Calculated properties

Calculations on Zn6S5Te (No. 8) (uniaxial strain ε = +1% along [010]) with Stillinger-Weber (force field) yield a min. optical phonon freq. at Γ (imag. as negative) of 72.22 cm^-1.
Calculations on In2Al5N4As3 (R3m) with GAM yield a volume per atom of 16.9 Å³ per atom.
Calculations on perovskite strontium ferrate(IV) ((110)-plane biaxial strain: -1.5%) with DFT-r2SCAN yield a net magnetization of 0.76 μB/atom. When unstrained SrFeO3 (Pm-3m) is measured, the saturation moment per atom is 0.7 μB (in a saturating field, 4 K, pulsed-field magnetization along [111]).
Calculations on Ti3Ru (No. 223) with DFT (LDA) (remark: doubtful: the cell is unstable against strain in DFT) yield a second-order elastic constant C11 of 163.2 GPa, a second-order elastic constant C12 of 183.7 GPa and a second-order elastic constant C44 of -159.9 GPa.
With DFT-PBEsol, we obtain for BaSrW2O8 (No. 82) an E_f of -2.70 eV per atom.
Calculations on Cd2Zn3Te5 (I-4m2) with DFT-r2SCAN yield an electron effective mass of 0.10 mₑ.
With PBEsol+SOC, we obtain for HoCo3B2 (No. 191) (remark: doubtful: the cells may be in different spin or electronic states, so their differences needn't come from the stated change) a density of states N(E) averaged over approximately EF ± 0.2 eV of 1.208 states/eV per atom and a magnitude of the largest atomic orbital magnetic moment of 4.116 μB.
Calculations on SrGa4O7 (No. 15) (+1.6% strain along the [001] axis, no transverse cell relaxation) with DFT-PBEsol (remark: without LO-TO splitting) yield a highest phonon wavenumber at q = 0 (without LO–TO splitting) of 793 cm^-1.
Calculations on GaBNAs (No. 187) ((0001)-plane biaxial strain: +1%) with r2SCAN+rVV10 yield a strain-induced change in total energy of 5.275 meV per atom and a mean biaxial stress (tension positive) of 5.181 GPa.
With HISS, we obtain for Ba2MgIn3 (No. 8) ((001)-plane biaxial strain: -1.5%) a calculated E_gap of 0.00 eV.
Calculations on Zr2GeC (R3m) with DFT-r2SCAN yield a crystal density of 6.682 g/cm3, an average nearest-neighbour interatomic distance of 2.450 Å, a cell parameter a of 3.319 Å, a c-axis length of 20.87 Å and an avg. NN distance at the Zr site (3 neighbors) of 2.305 Å.
Calculations on half-Heusler HfPtGe (F-43m) (+2.4% biaxial strain in the (111) plane) with B3PW91 yield a calculated minimum direct band gap of 1.810 eV.